[WC] thallium(I) selenide, freestanding sheet: electron affinity = 3.30 eV
[PBE+SOC] hexagonal lithium niobite (P63/mmc), at p = 4.5 GPa: volume = 9.4 Å³ per atom; vs expt.: LiNbO2 (P63/mmc) at ambient pressure: volume 9.66 Å³/atom (diffraction)
[r²SCAN] vacancy-ordered double perovskite Cs2PdCl6 (Fm-3m), on the lattice of Cs2PdBr6: calculated smallest direct gap = 1.788 eV
[PET-OMat-S (machine-learned potential)] trigonal MgS6Se2Zn7 (P3m1), +3% biaxial (0001) strain at constant perpendicular cell length: energy relative to the unstrained cell = 16.94 meV/atom, mean in-plane stress, positive in tension = 3.962 GPa
[PET-OMat-S (machine-learned potential)] monoclinic In3N7Sc4 (Cm): bulk modulus = 180 GPa
[rigid-ion Morse (force field)] orthorhombic Ba2O9SrTi3 (Cmmm): lowest optical phonon at the zone centre (negative if imaginary) = 91.31 cm⁻¹
[PBEsol] rhombohedral C2CoNiO6 (R-3): calculated band gap = 0.00 eV
[PW91] Pb3S2Se (I4/mmm), +1% uniaxial strain along [001]: calculated band gap = 0.40 eV
[PBEsol] Zr5C2N3 (R-3m): density = 7.104 g/cm³, mean distance to the nearest neighbour = 2.291 Å, lattice constant a = 3.257 Å, lattice constant c = 39.85 Å, mean distance from the Zr site to its 6 nearest neighbours = 2.303 Å
[PBEsol] cubic Co4TiW (F-43m): density = 11.12 g/cm³, mean distance to the nearest neighbour = 2.440 Å, lattice constant a = 6.536 Å, mean distance from the W site to its 16 nearest neighbours = 2.740 Å
[SevenNet-l3i5 (machine-learned potential)] orthorhombic ordered Ge0.5Si0.5O2 (Cmmm), +2.4% uniaxial strain parallel to [100]: volume = 8.9 Å³ per atom
[PBEsol] Cu4NH (P-43m), -1.2% biaxial strain in the (001) plane: calculated band gap = 0.00 eV
[PBEsol] orthorhombic ordered Ge0.25Si0.75 (Pmn21): lowest optical phonon at the zone centre (negative if imaginary) = 95.96 cm⁻¹
[PET-OMAD-S (machine-learned potential)] A15 Mo3Ga (Pm-3n), +2.4% biaxial strain in the (110) plane: volume = 15.2 Å³ per atom; vs expt.: unstrained Mo3Ga (Pm-3n): volume 15.11 Å³/atom (300 K, diffraction)
[SevenNet-0 (machine-learned potential)] CrNi4 (I4/m): formation energy = -0.07 eV per atom
[HSE06] tetragonal ordered AlAs0.5Sb0.5 (P-4m2): calculated smallest direct gap = 1.303 eV